Computed values

Q: What does mBEEF give for TlIF<sub>6</sub> (R-3m)?
A: The volume is 18.8 Å3/atom.

Q: What does CHGNet 0.3.0 (machine-learned potential) give for ScV2 (P6/mmm) (+1% biaxial strain in the (0001) plane)?
A: The volume is 17.2 Å3/atom.

Task: estimate the PET-OMAD-S (machine-learned potential) result for ordered Sn<sub>1.5</sub>Si<sub>1.5</sub>C<sub>2</sub> (Imm2).
Answer: volume 15.4 Å3/atom

Q: What does GGA-PBEsol give for Hf<sub>3</sub>IrAg<sub>2</sub>Al<sub>3</sub> (P-62m) (at p = 12 GPa)?
A: The volume is 16.3 Å3/atom.

Task: estimate the MACE-MPA-0 (machine-learned potential) result for Bi2RuFeO6 (R-3m).
Answer: volume 13.5 Å3/atom

Task: estimate the PET-OMat-S (machine-learned potential) result for Nb<sub>4</sub>Au<sub>3</sub> (P6/mmm).
Answer: volume 18.2 Å3/atom

Q: What does HSE06+D3 give for RhSi<sub>4</sub>O<sub>10</sub> (P4/ncc)?
A: The volume is 14.0 Å3/atom.

Task: estimate the r²SCAN result for ordered Hf<sub>0.25</sub>Zr<sub>0.75</sub>Si<sub>2</sub> (Pm).
Answer: volume 16.6 Å3/atom

As measured, LiO2 (Fm-3m) has a volume of 8.59 Å³/atom (diffraction).
Q: What does LDA give for lithium superoxide (Pa-3)?
A: The volume is 8.6 Å3/atom.

Task: estimate the PET-OMat-S (machine-learned potential) result for Sc<sub>4</sub>TiMnPt<sub>6</sub> (P-3m1).
Answer: volume 17.1 Å3/atom

Q: What does HSE06 give for Ti<sub>3</sub>GaC (Pm-3m) (+1.5% biaxial strain parallel to (001))?
A: The volume is 14.4 Å3/atom.

Task: estimate the r2SCAN+D3(BJ) result for Lu<sub>2</sub>Br<sub>5</sub> (P2<sub>1</sub>/m) (ε_[010] = -3%, uniaxial).
Answer: volume 27.9 Å3/atom

Task: estimate the rev-vdW-DF2 result for Mo<sub>3</sub>Se<sub>4</sub>Te<sub>2</sub> (P3m1).
Answer: volume 22.8 Å3/atom

Q: What does MS2 give for GaVO4 (I41/amd)?
A: The volume is 11.5 Å3/atom.

Task: estimate the r²SCAN result for Pb<sub>2</sub>Cd<sub>3</sub>SnTe<sub>6</sub> (P3m1).
Answer: volume 30.9 Å3/atom

In experiments on SrO (Fm-3m), the volume is 17.01 Å³/atom (diffraction).
Q: What does rigid-ion Morse (force field) give for rock-salt strontium oxide?
A: The volume is 17.0 Å3/atom.